Simulation summary

compound, symmetry, theory, result, measured
intermetallic HfTiZn, P4/mmm, r2SCAN, computed band gap E_g 0.00 eV, -
rubidium potassium scandium fluoride (Rb2KScF6), I4/m, r2SCAN, mean atomic volume 18.1 Å3/atom, "volume 18.27 Å³/atom (240 K, diffraction)"
V2Pd5Pt5, C2/m, r2SCAN, second-order elastic constant C11 285 GPa; second-order elastic constant C12 180 GPa; second-order elastic constant C13 177 GPa; second-order elastic constant C22 292 GPa; second-order elastic constant C23 179 GPa; second-order elastic constant C33 286 GPa, -
Sc6Pd5Ge, Immm, r2SCAN, width of the hyperbolic region 0.00 eV; absorptive part ε_2 of the interband dielectric function averaged from 800 to 2500 nm 25, -
lanthanum telluride (La3Te4), I-43d, r2SCAN+rVV10, interband contribution to ε_2 at 0.5 eV 6.0; interband contribution to ε_2 at 0.75 eV 12; interband contribution to ε_2 at 1 eV 3.4; interband contribution to ε_2 at 1.25 eV 2.7; interband contribution to ε_2 at 1.5 eV 3.0; interband contribution to ε_2 at 2 eV 2.1, -
BiSr4AsN, Cmcm, r2SCAN+rVV10, magnetic moment per atom 0.06 μB/atom, -
strontium gold germanide (Sr3Au2Ge4), C2/m, r2SCAN, real permittivity ε′ at 633 nm 3.6; imaginary part of the relative permittivity at 633 nm 14, -
NiPdPtGa, F-43m, r2SCAN, interband contribution to ε_2 at 0.5 eV 88; interband contribution to ε_2 at 0.75 eV 63; interband contribution to ε_2 at 1 eV 41; interband contribution to ε_2 at 1.25 eV 26; interband contribution to ε_2 at 1.5 eV 19; interband contribution to ε_2 at 2 eV 12, -